Simulation summary

When tetragonal CuGa5Se8 (No. 111) is calculated with DFT-PBEsol, the calculated widest gap near the Fermi level is 0.441 eV and the calculated gap between filled and empty levels is 0.441 eV.

We ran HSE06@PBE on the N_O defect in calcite-type gallium borate (16.7% N-doped) (remark: doubtful) and found that its calculated widest gap near the Fermi level is 2.680 eV.

We ran LAK on the neutral F_i defect in trigonal In2AlP3 (No. 156) (supercell of 24 atoms) and found that its calculated widest gap near the Fermi level is 2.194 eV and its calculated gap between filled and empty levels is 0.000 eV.

As measured, Al0.75Ga0.25N (alloy, wurtzite, P63mc) has a band gap of 5.25 eV (film, 300 K, deep-UV photoluminescence). We ran DFT-HSE06 on monoclinic GaAl3N4 (No. 8) and found that its calculated widest gap near the Fermi level is 4.702 eV and its calculated gap between filled and empty levels is 4.702 eV.

We ran r2SCANh on rhombohedral Sc3PO7 (No. 160) and found that its calculated widest gap near the Fermi level is 6.349 eV and its calculated gap between filled and empty levels is 6.349 eV.

We ran DFT-HSE06 on a neutral Se vacancy (next to 1 Hf and 2 Zr) in a sheet of Hf2ZrS3Se3 (27-atom cell) (remark: doubtful: the k-mesh, or the interpolation on it, may be too coarse) and found that its calculated widest gap near the Fermi level is 1.213 eV, its calculated gap between filled and empty levels is 0.429 eV, its net spin moment of the cell is 2 μB and its largest spin moment on one atom is 0.352 μB.

We ran r2SCAN+D4 on monoclinic BiSbSeTe2 (No. 12) and found that its calculated widest gap near the Fermi level is 0.297 eV and its calculated gap between filled and empty levels is 0.297 eV.

When the neutral V_Mg defect in monoclinic MgCdZn2O4 (No. 6) (supercell of 32 atoms) is calculated with DFT-PBEsol (remark: doubtful: the moment doesn't fit the electron count, so bands are partly filled on this k-mesh), the calculated widest gap near the Fermi level is 0.935 eV and the calculated gap between filled and empty levels is 0.000 eV.

When orthorhombic Ti2N2O (No. 36) is calculated with r2SCAN0, the calculated widest gap near the Fermi level is 4.197 eV and the calculated gap between filled and empty levels is 4.197 eV.

When the P_S defect in orthorhombic silicon disulfide (No. 72) (site fraction 1/24) is calculated with HSE06@PBE (remark: doubtful), the calculated widest gap near the Fermi level is 1.693 eV.

When the neutral In_Sc defect in trigonal ScCu2InO4 (No. 164) (supercell of 32 atoms) is calculated with PBE0, the calculated widest gap near the Fermi level is 2.996 eV and the calculated gap between filled and empty levels is 2.996 eV.

As measured, GaAlO3 (alloy, R-3c) has a band gap of 6.45 eV (film, XPS energy-loss onset). We ran r2SCAN+SOC on the F_O defect (site 1 of 2) in rhombohedral GaAlO3 (No. 155) (16.7% F-doped) and found that its calculated widest gap near the Fermi level is 2.618 eV and its calculated gap between filled and empty levels is 0.000 eV.

Experiment gives undoped Sn3N4 (Fd-3m) a band gap of 1.6 eV (powder, soft X-ray absorption and emission spectroscopy). When the C_N defect (site 1 of 2) in beta-tin nitride (6.25% C-doped) is calculated with PBE0@PBE, the calculated widest gap near the Fermi level is 2.041 eV, the calculated gap between filled and empty levels is 2.041 eV, the net spin moment of the cell is 1 μB and the largest spin moment on one atom is 0.244 μB.

We ran DFT-PBE on the Pb_In defect in trigonal InAl2P2As (No. 156) (site fraction 1/4) (remark: doubtful: the moment doesn't fit the electron count, so bands are partly filled on this k-mesh) and found that its calculated widest gap near the Fermi level is 0.475 eV and its calculated gap between filled and empty levels is 0.000 eV.

In the lab, MgCl2 (R-3m) shows a band gap of 7.5 eV (estimated from Cl K X-ray emission and absorption spectra). We ran DFT (LDA) on beta-MgCl2 (P-3m1) and found that its calculated widest gap near the Fermi level is 5.185 eV and its calculated gap between filled and empty levels is 5.185 eV.

When the neutral Si_i defect in monoclinic Zn2GeSiN4 (No. 7) (supercell of 32 atoms) is calculated with HSE06@PBE (remark: doubtful), the calculated widest gap near the Fermi level is 1.623 eV.

When monoclinic Si5GeN8 (No. 9) is calculated with mBJ, the calculated widest gap near the Fermi level is 5.628 eV and the calculated gap between filled and empty levels is 5.628 eV.

We ran SCAN on the neutral V_O defect (6-fold site) in orthorhombic BaPbZr2O6 (No. 38) (supercell of 30 atoms) and found that its calculated widest gap near the Fermi level is 3.052 eV.

When Ta3SbO10 (Pm) is calculated with HSE06@PBE, the calculated widest gap near the Fermi level is 2.635 eV and the calculated gap between filled and empty levels is 2.635 eV.

We ran PBEsol+U on Zn replacing B in B$_{2}$Te$_{5}$ (I4/m) (6.25% Zn doping) (remark: doubtful: the k-points may have missed a band edge, or a crossing of bands) and found that its calculated widest gap near the Fermi level is 0.846 eV.

When orthorhombic Ga2AlPAs2 (No. 44) is calculated with HSE06@PBE, the calculated widest gap near the Fermi level is 1.813 eV and the calculated gap between filled and empty levels is 1.813 eV.

We ran DFT-PBE on the neutral V_Ga defect (next to 4 P) in tetragonal Ga3P2As (No. 119) (supercell of 30 atoms) and found that its calculated widest gap near the Fermi level is 1.166 eV and its calculated gap between filled and empty levels is 0.000 eV.

When undoped BN (hexagonal, P63/mmc) is measured, the band gap is 5.95 eV (single crystal, direct, estimated from experiment). When the neutral V_B defect in orthorhombic BN (boron nitride) (No. 42) (supercell of 24 atoms) is calculated with rev-vdW-DF2 (remark: doubtful: the moment doesn't fit the electron count, so bands are partly filled on this k-mesh), the calculated widest gap near the Fermi level is 2.457 eV and the calculated gap between filled and empty levels is 0.000 eV.

We ran HSE06@PBE on triclinic GeSi2 (No. 1) and found that its calculated widest gap near the Fermi level is 0.983 eV and its calculated gap between filled and empty levels is 0.983 eV.

When rhombohedral GeSi9 (No. 160) is calculated with HSE06@PBE, the calculated widest gap near the Fermi level is 1.123 eV and the calculated gap between filled and empty levels is 1.123 eV.

When a neutral P interstitial in Na2PS3 (C2/m) (36-atom cell) is calculated with PBE+D3, the calculated widest gap near the Fermi level is 0.959 eV and the calculated gap between filled and empty levels is 0.458 eV.

In experiments on YNbO4 (C2/c), the optical gap is 4.1 eV (absorbance spectrum). When monoclinic YNbO4 (yttrium niobate) (No. 13) is calculated with HSE06@PBE, the calculated widest gap near the Fermi level is 5.381 eV and the calculated gap between filled and empty levels is 5.381 eV.

We ran DFT-HSE06 on the neutral Ga_Cu defect in tetragonal CuGaI4 (No. 82) (supercell of 30 atoms) and found that its calculated widest gap near the Fermi level is 2.361 eV and its calculated gap between filled and empty levels is 2.361 eV.

When the F_O defect in cubic antiperovskite lithium oxychloride (site fraction 1/8) is calculated with DFT-r2SCAN, the calculated widest gap near the Fermi level is 5.468 eV and the calculated gap between filled and empty levels is 0.000 eV.

Experiment gives Cd0.5Zn0.5S0.5Se0.5 (wurtzite, P63mc) a band gap of 2.43 eV (film, 300 K, optical transmission). When the neutral Zn_Cd defect in orthorhombic CdZnSSe (No. 25) (+0.75% biaxial strain in the (100) plane ({100} in the parent tetragonal cell), 32-atom supercell) is calculated with HSE06@PBE, the calculated widest gap near the Fermi level is 1.856 eV and the calculated gap between filled and empty levels is 1.856 eV.

We ran DFT-PBE on Pb5SSe2Te2 (Cm) and found that its calculated widest gap near the Fermi level is 0.430 eV and its calculated gap between filled and empty levels is 0.430 eV.

In the lab, MoSSe (P3m1) shows an optical gap of 1.68 eV (film, 1 layer, photoluminescence). We ran PBE0 on monoclinic MoSSe (No. 8) and found that its calculated widest gap near the Fermi level is 1.955 eV and its calculated gap between filled and empty levels is 1.955 eV.